| Formula | Space group | Case | Functional | Result | experimental value |
|---|---|---|---|---|---|
| eulytine (Bi₄Si₃O₁₂) | - | Ag-for-Si substitution, site fraction 1/6 | HSE06 | calculated largest energy gap near the Fermi level 2.844 eV; calculated E_gap (HOMO-LUMO) 0.000 eV; net spin magnetic moment per cell 1 μB; largest atomic spin magnetic moment 0.072 μB | undoped Bi4Si3O12 (I-43d): optical gap 4.35 eV (single crystal, transmission cut-off wavelength) |
| HfTi₂Ge₂ | P4/mbm | - | optPBE-vdW | electronic DOS in a window of about ±0.2 eV centered on the Fermi energy 0.804 states/eV per atom | - |